First-principles data

- chalcopyrite silver indium selenide: r2SCAN+D4 average volume per atom 27.7 Å³/atom [observed: volume = 27.27 Å³/atom (diffraction)]
- HfSSe, 2D form, +0.75% biaxial strain in its plane: PBE lowest zone-center optical phonon frequency (negative if imaginary) 103.9 cm^-1